DFT results

Ca₄NPTe (Cmcm) by PET-OMat-S (machine-learned potential) (remark: without LO-TO splitting) -> highest-frequency Γ mode without LO–TO splitting 480 cm⁻¹
tetragonal yttrium niobate (I4₁/a) by r2SCAN+D3(BJ)-ATM -> calculated Eg 4.36 eV; vs experiment: YNbO4 (C2/c): band gap = 4.1 eV (powder, absorption edge and luminescence excitation)
MoRuHg (I4mm) by HSE12s -> lowest ω_opt(Γ) (< 0 if imaginary) 77.42 cm⁻¹
Pb₃Sn₅Si₂ (Cm) by r2SCAN+SOC -> calculated Eg 0.00 eV
IrCsS₂ (P6₃/mmc) by DFT (r2SCAN) -> atomic volume 22.4 Å³/atom
PtScAs (F4̄3m) by DFT (PBEsol) -> polycrystalline longitudinal elastic wave velocity vl 4.610 km/s, transverse acoustic velocity vT in polycrystalline form 2.299 km/s, Debye temperature derived from elastic moduli 288.4 K
VNbO₅ (Pmn2₁), +2.4% biaxial strain parallel to (001) by DFT (r2SCAN) -> lowest ω_opt(Γ) (< 0 if imaginary) -77.59 cm⁻¹, average high-frequency dielectric constant 4.845, polarization-averaged long-wavelength refractive index 2.201
FeIr2Al3 (P4/mmm) by MACE-MPA-0 (machine-learned potential) -> lowest ω_opt(Γ) (< 0 if imaginary) 90.12 cm⁻¹
RhCdTlCl₆ (P312) by PET-MAD-S 1.6 (machine-learned potential) -> lowest ω_opt(Γ) (< 0 if imaginary) 24.85 cm⁻¹
ZnPt₃ (I4/mmm), at the lattice parameters of Ir₃Zn by DFT (r2SCAN) -> average distance from each atom to its closest neighbor 2.698 Å, ⟨dNN⟩ (Pt site, 12-fold coordination) 2.704 Å
SnZr₂AsTe₂ (P4̄m2) by rVV10 -> heat of formation -0.68 eV atom⁻¹
α-PbO2-type germanium dioxide, +1.5% biaxial strain parallel to (001) by PET-MAD-S 1.6+D3(BJ) (machine-learned potential) -> atomic volume 9.2 Å³/atom; vs experiment: unstrained GeO2 (P42/mnm): volume = 9.20 Å³/atom (diffraction)